| Crystal | Symmetry | System | Functional | Remark | Theoretical minimum direct band gap [eV] | measured |
|---|---|---|---|---|---|---|
| Sn2PtS6 | P-3m1 | - | GW (G₀W₀@PBE) | - | 2.159 | - |
| ordered Bi2Se1.5Te1.5 | Pm | under biaxial strain of +1.5% in the (001) plane | HSE06 | - | 1.115 | - |
| ScSb3Se3Te3 | R3m | - | optB88-vdW | - | 0.187 | - |
| Ti3N2O3 | Cmc21 | under biaxial strain of +2.4% in the (001) plane | AM05 | - | 1.793 | - |
| Cs2ZnBr4 | Pnma | uniaxial strain ∥ [010]: +1.5%, transverse dimensions constant | HSE06@PBE | - | 5.103 | - |
| K4SbTaO6 | P3 | uniaxial strain ∥ [0001]: -4.5%, transverse dimensions constant | HSE06@PBE | - | 4.496 | - |
| MgPb3O4 | I4mm | - | HSEsol | - | 3.150 | - |
| ZnF2 | P6222 | - | PBE0@PBE | - | 7.503 | ZnF2 (P42/mnm): band gap = 7.0 eV |
| ScTaO4 | P-4m2 | - | HSE06 | - | 4.405 | - |
| PbB2SnO6 | R-3 | - | r2SCAN | - | 4.517 | - |
| hexagonal RbMgF3 | - | under biaxial strain of +2.4% in the (0001) plane | PBE0@PBE | - | 9.770 | - |
| AlN | F-43m | under biaxial strain of +0.8% in the (110) plane | HSE06@PBE | - | 5.168 | AlN (F-43m): smallest direct gap = 5.93 eV (film, spectroscopic ellipsometry) |
| La2AsF2Cl | P4mm | - | GW (G₀W₀@PBE) | - | 0.827 | - |
| ordered Mg0.75Zn0.25O | R-3m | P = 9 GPa | mBJ | - | 5.574 | - |
| ordered In0.5Ga0.5AlO3 | Cm | under biaxial strain of -1.5% in the (010) plane | PBEsol | - | 2.886 | - |
| MgScSe2I | I-4m2 | +2.25% shear strain between [001] and [100] | HSE06 | - | 2.777 | - |
| Ag2ZnSnS4 | I-42m | under +1.8% shear between [110] and [001] | HSE06 | - | 1.204 | - |
| monoclinic ZrO2 | - | [010] axis strained uniaxially by +2% | HSE06@PBE | - | 5.688 | unstrained ZrO2 (monoclinic, P21/c): smallest direct gap = 5.3 eV (electron energy loss spectroscopy) |
| ZnSnO2 | P4/nmm | - | LDA | doubtful: the gap is so narrow that the bands may be crossed or inverted | 1.130 | - |
| ZrSe2 | P42/nmc | - | HSE06@PBE | - | 1.449 | ZrSe2 (P-3m1): smallest direct gap = 1.61 eV |
| HfPtS2Se2 | P-3m1 | - | PBE | - | 0.969 | - |
| BaSrTi2O6 | P4/mmm | - | HSE06 | - | 3.283 | BaSrTi2O6 (alloy, Pm-3m): smallest direct gap = 3.96 eV (film, optical transmittance) |
| ordered WS0.5Se1.5 | P-6m2 | - | HSE06@PBE | - | 1.534 | - |
| TaNbO5 | I4mm | - | RPBE | - | 1.363 | - |
| rutile HfO2 | P42/mnm | - | PBE0 | - | 6.335 | HfO2 (monoclinic, P21/c): smallest direct gap = 5.61 eV (powder, 300 K, diffuse reflectance) |
| LuScF6 | P-3m1 | - | PBEsol | - | 5.981 | - |
| Bi2O2Se | I4/mmm | uniaxial strain ∥ [001]: +4.5%, transverse dimensions constant | GW (G₀W₀@PBE) | - | 1.993 | - |
| ordered Mg0.5Zn0.5O | R-3m | [0001] axis strained uniaxially by +2.4% | LDA | - | 2.520 | Mg0.5Zn0.5O (alloy, P63mc): band gap = 4.5 eV (film) |
| Sr2ZnWO6 | P21/c | +1.5% uniaxial strain along [010], other dimensions held | HSE06@PBE | - | 5.144 | - |
| SnSi5Ge6 | P-4m2 | +2.25% shear strain between [110] and [001] | HSE06@PBE | - | 0.813 | - |
| PBr3 | P63 | -1% biaxial strain in the (0001) plane | PBE0 | - | 4.745 | - |
| CaF2 | Fm-3m | [110] axis strained uniaxially by +0.75% | PBE0@PBE | - | 10.47 | unstrained CaF2 (fluorite, Fm-3m): smallest direct gap = 11.7 eV (single crystal, Γ15-Γ1 interband transition, above exciton peak, reflection spectra) |